Computed values

We ran GGA-PBEsol on InAl3N3As (space group P3m1, trigonal) ((0001)-plane biaxial strain: +2%) and found that its electronic density of states near the Fermi level (within about 0.2 eV) is 0.118 states/eV per atom, its strain energy per atom is 7.110 meV/atom and its mean biaxial stress (tension positive) is 3.918 GPa.
When PtNi3SiGe3 (space group Pm) (-3% biaxial strain in the (001) plane, other dimensions held) is calculated with GGA-PBE, the electronic density of states near the Fermi level (within about 0.2 eV) is 0.295 states/eV per atom, the strain energy per atom is 29.13 meV/atom and the mean biaxial stress (tension positive) is -11.77 GPa.
We ran r²SCAN on SrAl2Si2 (space group P-3m1, trigonal) and found that its electronic density of states near the Fermi level (within about 0.2 eV) is 0.088 states/eV per atom and its temperature of fusion (T_fus) is 1298 K. When it is measured, the melting point is 1293 K (thermal analysis).
We ran r²SCAN on FeNbSe4 (space group P-6m2, hexagonal) ((0001)-plane biaxial strain: +2.4%) and found that its electronic density of states near the Fermi level (within about 0.2 eV) is 0.664 states/eV per atom, its spin polarization P close to the Fermi level is -1.29 % and its maximum local spin moment is 2.650 μ_B.
We ran DFT-LDA on Pb2Si (space group Imm2) and found that its electronic density of states near the Fermi level (within about 0.2 eV) is 0.203 states/eV per atom.
When a freestanding sheet of WReS3Se (uniaxially strained in-plane by -1.5%, normal to a shortest lattice vector) is calculated with rev-vdW-DF2, the electronic density of states near the Fermi level (within about 0.2 eV) is 0.545 states/eV per atom.
When SnIn2Te4 (space group R-3m, rhombohedral) is calculated with rev-vdW-DF2, the electronic density of states near the Fermi level (within about 0.2 eV) is 0.347 states/eV per atom.
When YRh2 (space group Fd-3m, cubic) is calculated with GGA-PBEsol (remark: doubtful: the k-mesh, or the interpolation on it, may be too coarse), the electronic density of states near the Fermi level (within about 0.2 eV) is 0.558 states/eV per atom.
We ran GGA-PBEsol on TiNbO4 (space group P-4m2, tetragonal) and found that its electronic density of states near the Fermi level (within about 0.2 eV) is 0.674 states/eV per atom, its spin polarization P close to the Fermi level is 85.29 % and its maximum local spin moment is 0.363 μ_B.
We ran GGA-PBE on WTa (space group Cmmm, orthorhombic) and found that its electronic density of states near the Fermi level (within about 0.2 eV) is 0.762 states/eV per atom, its Fermi velocity averaged over the Fermi surface is 6.293 10⁵ m/s, its G_VRH is 76.20 GPa, its VRH-averaged elastic modulus E is 207.2 GPa, its Hill-averaged Poisson ratio is 0.360 and its longitudinal acoustic velocity (polycrystalline average) is 4.420 km s⁻¹.
When Ti2CSn MAX phase is calculated with r²SCAN, the electronic density of states near the Fermi level (within about 0.2 eV) is 0.430 states/eV per atom.
When VPtNi (space group Imm2, orthorhombic) ((010)-plane biaxial strain: -3.6%) is calculated with GGA-PBEsol, the electronic density of states near the Fermi level (within about 0.2 eV) is 0.766 states/eV per atom and the Fermi velocity averaged over the Fermi surface is 3.964 10⁵ m/s.
We ran DFT-LDA on ordered W0.375Mo0.625 (space group C2/m, monoclinic) and found that its electronic density of states near the Fermi level (within about 0.2 eV) is 0.533 states/eV per atom.
When B4N3As (space group Imm2, orthorhombic) is calculated with DFT-LDA, the electronic density of states near the Fermi level (within about 0.2 eV) is 0.050 states/eV per atom.
We ran WC on L12 MnNi3 (space group Pm-3m) and found that its electronic density of states near the Fermi level (within about 0.2 eV) is 1.045 states/eV per atom, its spin polarization P close to the Fermi level is 7.88 % and its maximum local spin moment is 3.018 μ_B. In the lab, it shows an ordered moment of 3.2 μB (for Mn, ordered alloy).
We ran revTPSS on Ag2HgGe (space group F-43m, cubic) and found that its electronic density of states near the Fermi level (within about 0.2 eV) is 0.425 states/eV per atom and its Fermi velocity averaged over the Fermi surface is 8.339 10⁵ m/s.
When HfTi2IrSi4 (space group Pm, monoclinic) is calculated with GGA-PBEsol, the electronic density of states near the Fermi level (within about 0.2 eV) is 0.498 states/eV per atom.
When rock-salt tantalum monocarbide (space group Fm-3m, cubic) is calculated with AM05, the electronic density of states near the Fermi level (within about 0.2 eV) is 0.315 states/eV per atom and the Fermi velocity averaged over the Fermi surface is 9.597 10⁵ m/s.
We ran r2SCAN+rVV10 on LaNiSi (space group I41md) (-3% biaxial strain in the (001) plane) and found that its electronic density of states near the Fermi level (within about 0.2 eV) is 0.687 states/eV per atom.
We ran SCAN on Si2GeSn (space group P3m1) (+1.2% biaxial strain in the (10-10) plane) and found that its electronic density of states near the Fermi level (within about 0.2 eV) is 0.018 states/eV per atom.
We ran GGA-PBE on 1T-platinum(IV) selenide and found that its electronic density of states near the Fermi level (within about 0.2 eV) is 0.239 states/eV per atom and its Fermi velocity averaged over the Fermi surface is 4.735 10⁵ m/s.
When CdSe (space group Fm-3m) is calculated with PBEsol+SOC, the electronic density of states near the Fermi level (within about 0.2 eV) is 0.315 states/eV per atom and the Fermi velocity averaged over the Fermi surface is 3.984 10⁵ m/s.
We ran r2SCAN+rVV10 on AgCoPdSn (space group Pm, monoclinic) and found that its electronic density of states near the Fermi level (within about 0.2 eV) is 0.460 states/eV per atom, its spin polarization P close to the Fermi level is -26.61 % and its maximum local spin moment is 1.802 μ_B.
When Ti2IrPdSi4 (space group Pm) (-3% biaxial strain in the (001) plane) is calculated with GGA-PBE, the electronic density of states near the Fermi level (within about 0.2 eV) is 0.614 states/eV per atom, the strain energy per atom is 8.569 meV/atom and the mean biaxial stress (tension positive) is -2.862 GPa.